Calculated properties

At the GGA-PBEsol level, MoW3VC4N [Cm, #8] (+2.25% uniaxial strain along [100]) shows a volume of 10.1 Å³/atom.
When CdAg (Pm-3m) is measured, the volume is 18.46 Å³/atom (diffraction). According to PET-OMat-S (machine-learned potential), CdAg [P-6m2] has a volume of 19.6 Å³/atom.
At the GFN1-xTB (tight binding) level, Ge7C [P3m1, #156] shows a volume of 21.5 Å³/atom.
According to GGA-PBE, InCoFe2 [P4/mmm, #123] has a volume of 13.7 Å³/atom.
At the CHGNet 0.3.0+D3(BJ) (machine-learned potential) level, PbLa2TiO6 [R32] (at 6 GPa) shows a volume of 15.8 Å³/atom.
According to GGA-PBEsol, PbSi3C4 [P-43m] has a volume of 12.0 Å³/atom.
At the PET-MAD-S 1.6 (machine-learned potential) level, Sr2TiSnO6 [I4/m] shows a volume of 12.6 Å³/atom.
According to r²SCAN, HfTi3Si4 [Pmn21] (Pmn21 order with 20% unlike pairs) has a volume of 15.3 Å³/atom.
At the GGA-PBEsol level, Re2GaCsO6 [P4/mmm, #123] shows a volume of 13.3 Å³/atom.
At the MACE-MPA-0 (machine-learned potential) level, Li2VBiO6 [R3] shows a volume of 11.3 Å³/atom.
According to GGA-PBE, trinickel aluminide [Fm-3m, #225] has a volume of 11.4 Å³/atom.
According to PBE+D3(BJ), ReMoS4 [P-6m2, #187] (at 2 GPa) has a volume of 16.4 Å³/atom.
According to PET-OMAD-S (machine-learned potential), PbSnSeTe [P4/mmm, #123] (+1.5% uniaxial strain along [001]) has a volume of 30.4 Å³/atom.
In experiments on unstrained CoSi2 (Fm-3m), the volume is 12.87 Å³/atom (diffraction). At the r²SCAN level, fluorite-type CoSi2 [Fm-3m] (+0.8% biaxial strain in the (001) plane) shows a volume of 12.6 Å³/atom.
According to PET-OMat-S (machine-learned potential), ZrHf2C2N [P3m1, #156] (+1.2% biaxial strain in the (0001) plane) has a volume of 12.6 Å³/atom.
At the GGA-PBE level, WTiO5 [Pmc2_1, #26] shows a volume of 16.6 Å³/atom.
According to PET-OMAD-S (machine-learned potential), SnZrPb2O6 [Pmm2, #25] (+3.6% biaxial strain in the (010) plane) has a volume of 14.8 Å³/atom.
According to GGA-PBEsol, ordered GaP0.5As0.5 [Ima2, #46] has a volume of 21.3 Å³/atom.
At the r2SCAN+rVV10 level, In2AsN [P-4m2, #115] (-1% biaxial strain in the (001) plane) shows a volume of 21.0 Å³/atom.
At the r²SCAN level, In3AlP4 [Pm] shows a volume of 24.3 Å³/atom.
At the GGA-PBE level, Nb5TaN6 [P-6m2, #187] shows a volume of 10.7 Å³/atom.
According to LDA, KNa2Cl3 [Immm] (+3% uniaxial strain along [100]) has a volume of 23.3 Å³/atom.
According to GGA-PBEsol, GeZrTi2O8 [Cmm2] has a volume of 10.7 Å³/atom.
Experimentally, Nb3Te4 (P63/m) has a volume of 25.69 Å³/atom (diffraction). At the GGA-PBEsol level, Nb3Te4 [P6_3/m, #176] shows a volume of 25.2 Å³/atom.